First-principles data

## Cu4 Hf1 Li1 (No. 216)
DFT-r2SCAN results
volume: 13.6 Å³ per atom

## Bi3 Cl5 Te2 (No. 143)
r²SCAN+rVV10 results
volume: 33.6 Å³ per atom

## neodymium orthotantalate (No. 14)
DFT-PBEsol results
volume: 13.1 Å³ per atom
experiment: NdTaO4 (C2/c): volume = 13.12 Å³/atom (diffraction)

## Ca1 Cd1 H1 (No. 129)
DFT-r2SCAN results
volume: 19.4 Å³ per atom

## Br4 Cl1 O3 Y1 (No. 7)
r²SCAN+rVV10 results
volume: 22.8 Å³ per atom

## LiNbO3-type zinc tin trioxide (No. 161)
r²SCAN+rVV10 results
volume: 11.2 Å³ per atom

## Ba1 P2 Pa1 (No. 166)
DFT-r2SCAN results
volume: 27.8 Å³ per atom

## nitryl chloride (No. 4)
optB86b-vdW results
volume: 17.6 Å³ per atom